Calculated properties

NiHoSb (F-43m, cubic), geometry: r2SCAN by G₀W₀@r2SCAN (remark: 4f levels left out) => calculated Eg 0.6 eV; vs measured: band gap 0.15 eV (thermal activation gap)
CaCu2O4 (I41/a), interstitial Ca, in equilibrium with the phases into which the crystal would decompose by r2SCAN with HSE06 band edges => ΔEf(q = +2) with the Fermi energy at the VBM 1.88 eV
BaLa2O4 (Pnma), interstitial Ba, in the growth that favours it most by r2SCAN with HSE06 band edges => defect formation enthalpy with the Fermi energy at midgap 1.83 eV
Sr2IrPd3Sn4 (P-4m2) by r²SCAN => main component Vzz of the EFG tensor at Ir -3.75 ×10²¹ V/m², Ir-site field-gradient asymmetry parameter 0.00
Au3LaF12 (R-3c, rhombohedral) by r²SCAN => absolute value of the nuclear quadrupole coupling constant of gold 257 MHz, frequency of the uppermost Au NQR line 129 MHz
Nb4Mn6MgO18 (P3, trigonal) by r²SCAN => paramagnetic Curie temperature θp -231 K
α-Li2IrO3 (C2/m) by r²SCAN => Ir spin magnetic moment ms 0.00 μB; vs measured: ordered moment 0.4 μB (for Ir, 5.9 K, neutron powder diffraction)
Ba3P6O6N8 (P-3, trigonal), N self-interstitial (N(i)) by r2SCAN with HSE06 band edges (remark: further charges may be stable) => triple donor level (3+/2+) above Ev 0.62 eV
Fe2LiBr6 (C2/c, monoclinic) by r2SCAN+U+rVV10 shifted to the HSE06 gap => refractive index n (λ = 589 nm) 0.70, theoretical maximum power conversion efficiency of a 0.5 μm thick solar cell from direct absorption 20.9 %
IrNaKBr6 (P312, trigonal), 193Ir nuclear gamma resonance (NGR) spectrum by r2SCAN+rVV10 => QS(Ir) 2.70 mm/s, main component Vzz of the EFG tensor at Ir 17.5 ×10²¹ V/m², Ir-site field-gradient asymmetry parameter 0.00
Ga4CdAs4Se (R3m, rhombohedral) by r2SCAN + SOC (remark: The undoped crystal's own electrons and holes change the coefficient by 10 μV/K or more up to 10¹⁸ per cm³ at 900 K, and the second set's often at heavier doping and lower temperature too. Those values hang on the gap, and on giving electrons and holes the same relaxation time. r2SCAN usually makes a gap too narrow. HSE06 gives these bands a gap of 1.04 eV) => undoped thermopower at 300 K with ∇T along a -714 μV K⁻¹, Seebeck tensor component Scc at 300 K without doping -1083 μV K⁻¹
Gd2Fe2I (P63/mmc) by r²SCAN => universal anisotropy index A^U 0.42